First-principles data

C$_{6}$H$_{14}$N$_{8}$NiO$_{2}$ (P2$_{1}$/c), at 2 GPa by rVV10 → conduction-band effective mass 1.60 mₑ
KMgBiBr6 (P312), at 3 GPa by r²SCAN → conduction-band effective mass 0.73 mₑ
O3 Rb1 Sn2 Tl1 (R$\bar{3}$m) by PBEsol → calculated direct band gap 1.233 eV
cubic Pb$_{2}$ScNbO$_{6}$ by WC (remark: doubtful: it includes the strain energy of another functional's geometry) → formation energy from the elements -2.40 eV atom⁻¹
Cl3 Cs1 V1 (P6$_{3}$/mmc), +1.5% biaxial strain in the (0001) plane by PET-OMat-S (machine-learned potential) → atomic volume 30.6 A^3/atom [measured: unstrained Cl3 Cs1 V1 (P63/mmc): volume = 27.28 Å³/atom (diffraction)]
double perovskite Ba2MgWO6 (Fm-3m) by r²SCAN → formation energy from the elements -3.05 eV atom⁻¹
Cu2 La3 Sn4 (C2/m), +2% biaxial strain in the (100) plane by r²SCAN → density of states within about 0.2 eV of the Fermi energy 0.419 states/eV per atom, strain-induced change in total energy 9.833 meV per atom, mean biaxial stress (tension positive) 2.825 GPa
Br3 Cl1 Cs2 Ge1 (Immm), -2% biaxial strain in the (001) plane by HSE06 → calculated band-gap energy 1.77 eV
Zr2VS4Se2 (P3m1), at 2 GPa by HSE06+D3(BJ) → magnetic moment 0.11 μ_B/atom
PbGeSi4N8 (I-4) by HSE06 → conduction-band effective mass 0.43 mₑ
chalcopyrite-type CuPN$_{2}$, -0.8% uniaxial strain along [001] by PBEsol → absorption edge at α = 10 μm⁻¹ 3.079 eV, reflectivity at 589 nm 23.14 %, n at 589 nm 2.853, extinction coefficient at 589 nm 0.015, n at 193 nm 2.255, extinction coefficient at 193 nm 0.874
Ba1 La1 Pt4 (F$\bar{4}$3m) by WC → calculated band-gap energy 0.00 eV
Ge5 Ni4 Ti1 (P4/mmm) by mBEEF → density of states within about 0.2 eV of the Fermi energy 0.401 states/eV per atom
Mo1 S6 Sn1 Ta1 (P3m1) by PBEsol+DMFT → highest long-lived on-site d-electron moment in the paramagnetic (PM) phase 0.255 μ_B, maximum instantaneous local moment of a d shell 1.856 μ_B, quasiparticle mass renormalisation 1.084
Cl4 Ga1 Hg1 (P$\bar{1}$), -2.4% uniaxial strain along [100] by rev-vdW-DF2 → strain-induced change in total energy 1.089 meV per atom, uniaxial stress σ (positive in tension) -0.432 GPa
CdSe (R3m) by N12 → atomic volume 28.5 A^3/atom [measured: CdSe (P63mc): volume = 28.05 Å³/atom (diffraction)]
Ga1 In1 O3 (P2/m) by AM05 (remark: doubtful: it includes the strain energy of another functional's geometry) → formation energy from the elements -1.38 eV atom⁻¹
Fe3 Ga2 Si4 (Cmcm) by PBEsol → compression modulus 187 GPa
Ag1 Cu2 F8 Sc1 (I$\bar{4}$), +3.6% biaxial strain in the (001) plane by LDA+U → maximum spin magnetic moment on a single atom 0.816 μ_B
Co3 Ni2 Rh1 (Amm2), +2.4% biaxial strain in the (001) plane by MACE-MPA-0 (machine-learned potential) → strain-induced change in total energy 14.36 meV per atom, mean biaxial stress (tension positive) 7.893 GPa
Al1 Fe1 H6 K1 (P312), on the lattice of KOsAlH6 by evGW0@PBEsol → calculated direct band gap 2.237 eV
Mo1 Se4 W1 (Amm2) by SevenNet-0+D3(BJ) (machine-learned potential) → formation energy from the elements -0.70 eV atom⁻¹
Y3Fe2Co6Ni (R-3m) by PBEsol → magnetic moment 0.89 μ_B/atom
Na2O (P-3m1) by LDA (remark: doubtful: it includes the strain energy of another functional's geometry) → energy per atom referenced to the R$\bar{3}$m structure 72.43 meV per atom